Computed values

Q: What does PBEsol give for Y4AlGaSn4 in Pmmn (2 + 2 superlattice)?
A: The volume is 24.7 Å³ per atom.

Task: estimate the PBEsol result for tetragonal IrRu2Hf3 in P4/mmm, No. 123.
Answer: volume 16.7 Å³ per atom

Q: What does PBEsol give for tetragonal Ir4Ti4LuGd in P4/nmm, No. 129 (periodic 2/2 multilayer)?
A: The energy of formation is -0.76 eV per atom.

Q: What does HSE06 give for Zr3Pt2Ni in P21/m?
A: The computed band gap is 0.00 eV.

Q: What does PET-OMat-S (machine-learned potential) give for tetragonal CuNiLaSi2 in P4/nmm, No. 129?
A: The volume is 16.6 Å³ per atom.

Q: What does r²SCAN give for a 2D sheet of MgCaSbI (bilayer, one layer rotated by 180°, I directly above I)?
A: The ionization potential is 5.43 eV.

Task: estimate the r²SCAN result for ErIrSi3 in I4mm.
Answer: energy of formation -0.82 eV per atom

Q: What does r²SCAN give for orthorhombic Sn2Ag3Cu3 in Pmm2, No. 25 (periodic 1/1 multilayer)?
A: The volume is 16.6 Å³ per atom.

Q: What does vdW-DF2 give for a 2D sheet of NiTe (bilayer, parallel stacking, Te above subsurface Te)?
A: The computed band gap is 0.00 eV.

Q: What does HSE06 give for monoclinic AgFeCo8 in P2/c, No. 13 (periodic 2/2 multilayer) (remark: doubtful: it includes the strain energy of another functional's geometry)?
A: The energy of formation is 0.03 eV per atom.

Q: What does PET-OMAD-S (machine-learned potential) give for hexagonal ordered Ba0.5Ca0.5Si2 in P6/mmm, No. 191 (periodic 1/1 multilayer)?
A: The elastic constant C11 is 70.52 GPa, the elastic constant C12 is 76.00 GPa, the elastic constant C13 is 26.37 GPa, the elastic constant C33 is 91.29 GPa and the elastic constant C44 is 40.85 GPa.

Task: estimate the LDA result for rhombohedral HgCN2 in R-3m, No. 166.
Answer: mean electron mass 0.53 electron masses

Task: estimate the TPSS result for monoclinic AlKSb in C2/m, No. 12 (remark: doubtful: it includes the strain energy of another functional's geometry).
Answer: energy of formation -0.30 eV per atom

Task: estimate the HSE06 result for ScZr3P2 in I4mm.
Answer: density of states within about 0.4 eV of the Fermi level 0.492 states/eV per atom

Task: estimate the SOGGA result for Ni2Pd2Si in Cmmm (1 + 1 superlattice).
Answer: volume 13.0 Å³ per atom

Task: estimate the PBEsol result for triclinic Hg3Cd3S4Se2 in P1, No. 1 (periodic 2/2 multilayer).
Answer: energy of formation -0.39 eV per atom

Q: What does PBEsol give for orthorhombic Al2Pt2Co in Imm2, No. 44?
A: The energy of formation is -0.51 eV per atom.

Task: estimate the r²SCAN result for trigonal CuYMgP2 in P3m1, No. 156.
Answer: hole mass (harmonic mean over directions) 0.280 m_e, shear modulus (Hill average) 52.20 GPa, Young's modulus (Hill average) 129.9 GPa, elastic constant C11 181.9 GPa, elastic constant C12 53.01 GPa and elastic constant C13 51.75 GPa

Task: estimate the rev-vdW-DF2 result for orthorhombic ordered Sn0.5Ge0.5S in Pmc21, No. 26 (periodic 1/1 multilayer).
Answer: energy of formation -0.49 eV per atom

Q: What does HISS give for MgZnS2 in P3m1 (1 + 1 superlattice)?
A: The computed band gap is 4.23 eV.

Q: What does PBEsol give for monoclinic V4CrZrC2 in C2/m, No. 12 (periodic 2/2 multilayer)?
A: The energy of formation is -0.27 eV per atom.

Task: estimate the r²SCAN result for orthorhombic Cu2GeSe3 in Imm2, No. 44.
Answer: lattice constant a 3.988 Å, lattice constant b 11.72 Å, lattice constant c 5.538 Å, density 5.600 g/cm³, mean distance to the nearest neighbour 2.386 Å and mean distance from Se to its 4 nearest neighbours 2.413 Å
In experiments on Cu2GeSe3 (Imm2), a = 11.854, b = 3.954, c = 5.489 Å (polycrystal, 295 K, powder X-ray diffraction, on the paper's own axes) and the density is 5.57 g/cm³.

Q: What does LDA give for orthorhombic GeS in Pnma (remark: doubtful: it includes the strain energy of another functional's geometry)?
A: The energy of formation is -0.36 eV per atom.
Measurements on it find a formation enthalpy of -69 kJ/mol (orthorhombic).

Task: estimate the DD-r2SCANH result for triclinic AlInGaScN4 in P1, No. 1 (periodic 2/2 multilayer) (remark: doubtful: the cells may differ in a second way, such as a distortion that only some of them made, so their differences needn't come from the stated change).
Answer: onset of strong absorption (10 per μm) 4.572 eV

Task: estimate the LDA result for tetragonal Sn4CuNi in P4/mmm, No. 123.
Answer: density of states within about 0.4 eV of the Fermi level 0.406 states/eV per atom

Task: estimate the HSE06 result for tetragonal PtCsFrH2 in I4mm, No. 107 (periodic 3/3 multilayer).
Answer: density 6.620 g/cm³, mean distance to the nearest neighbour 2.283 Å, lattice constant a 4.527 Å, lattice constant c 40.61 Å, mean distance from Fr to its 5 nearest neighbours 3.226 Å and mean distance from Cs to its 5 nearest neighbours 3.208 Å

Q: What does PET-OMAD-S (machine-learned potential) give for orthorhombic InPdV2Nb2 in Cmm2, No. 35 (periodic 2/2 multilayer)?
A: The volume is 15.9 Å³ per atom.

Task: estimate the vdW-DF2 result for cubic FeAlLa2O6 in Fm-3m, No. 225 (periodic 1/1 multilayer) (remark: doubtful: it includes the strain energy of another functional's geometry).
Answer: energy of formation -3.14 eV per atom

Task: estimate the HSE12+SOC result for Sc3SiS2 in Immm.
Answer: computed band gap 0.00 eV

Task: estimate the r²SCAN result for Hg4SrAs2 in R-3m.
Answer: volume 25.5 Å³ per atom

Q: What does PBEsol give for hexagonal Au4AgSr in P-6m2, No. 187?
A: The computed band gap is 0.00 eV.

Q: What does LDA give for Rh3Ir in I4/mmm?
A: The density of states within about 0.4 eV of the Fermi level is 1.255 states/eV per atom.